Simulation summary

TaBeB in P42mc / r²SCAN / mean atomic volume 9.9 Å3/atom
CoMnTa2Te4 in Pmn21 / r2SCAN+rVV10 / theoretical density 8.72 g cm⁻³ / decomposition energy (negative if stable) 111 meV per atom / E_coh 4.72 eV atom⁻¹ / total density of states (TDOS) at EF 0.31 per eV per atom
Au₅Ru₃ in Pmmn / r²SCAN / mean atomic volume 16.0 Å3/atom
OsS2 in Pnnm / r2SCAN+rVV10 / mean atomic volume 15.4 Å3/atom; vs lab value: OsS2 (Pa-3): volume 14.79 Å³/atom (diffraction)
tungsten tetraboride in Immm / r²SCAN / mean atomic volume 8.5 Å3/atom; vs lab value: WB4 (P63/mmc): volume 7.42 Å³/atom (diffraction)
silicon nitride imide in P6₃/m / DD-RSH-CAM / calculated difference between the lowest direct and fundamental band gaps (E_dir − Eg) in DD-RSH-CAM 0.00 eV
Y₂Ca₂O₅ in P1̄ / r²SCAN / mean atomic volume 15.3 Å3/atom
Mn₄CrC₃ in Cmcm, double counting: fixed, bands: pbesol, kelvin: 600 / PBEsol+DMFT at 600 K with a fixed double counting / magnetic-ion PDOS normalized to the total DOS at the poorer DMFT gap edge (0 when the gap is absent or determined by a wide band) 0.00 %
RuAlO₄ in P2₁/c / r²SCAN / formation energy from the elements -1.98 eV atom⁻¹
Be₂Ni₃CoMnSi in P4̄m2 / r²SCAN / theoretical density 6.98 g cm⁻³ / decomposition energy (negative if stable) 47 meV per atom / E_coh 4.71 eV atom⁻¹ / total density of states (TDOS) at EF 0.31 per eV per atom
Sr5ZnP4 in Pnma, no spin / r²SCAN / mean atomic volume 27.1 Å3/atom
Ti2W8Mn5 in P42/mnm, (210) surface / r²SCAN / surface energy per unit area 2.99 J m-2
Ru₂Gd₅O₁₂ in C2/m / r²SCAN / maximum local moment m_max 6.86 Bohr magnetons / μ_0M_s 0.00 T / FM stabilisation energy against the most favourable competing order -11 meV per magnetic atom
Na₇K₂Sb₃ in P6₃/mmc / HSEsol / calculated band gap Eg 0.98 eV
Ni2Pd2Au in P-3 / r²SCAN (remark: the magnetic order is undecided) / maximum local moment m_max 0.86 Bohr magnetons / μ_0M_s 0.31 T / magnitude of the spin polarisation P at the Fermi energy 53 % / FM stabilisation energy against the most favourable competing order 1 meV per magnetic atom
Ta₂Hf in I4/mmm / r²SCAN / mean atomic volume 19.5 Å3/atom
VAl₂O₄ in I4̄2d / r2SCAN+U / mean atomic volume 9.6 Å3/atom
FeMnO₃ in Cc / HSE06 / mean altermagnetic spin-splitting energy calculated with the HSE06 hybrid functional 0.060 eV
HfTi3O5 in C2/m / r2SCAN+U / theoretical density 6.28 g cm⁻³ / decomposition energy (negative if stable) 85 meV per atom / total density of states (TDOS) at EF 0.09 per eV per atom
Fr4RbAu5 in I4/m / r²SCAN (remark: with spin-orbit coupling) / decomposition energy (negative if stable) 88 meV per atom
K2Ba(O2)2 in I4/mmm / r²SCAN / theoretical density 2.66 g cm⁻³ / decomposition energy (negative if stable) 1155 meV per atom / E_coh 2.57 eV atom⁻¹
GaFe₄V₃(211) surface in Im3̄m / r²SCAN / surface energy per unit area 2.30 J m-2
Ta5Ge in P2/m / r²SCAN / calculated band gap Eg 0.00 eV
Mn₃Zn₂O₈ in P4₃32 / r2SCAN+U / maximum local moment m_max 2.55 Bohr magnetons / μ_0M_s 0.77 T / FM stabilisation energy against the most favourable competing order 2 meV per magnetic atom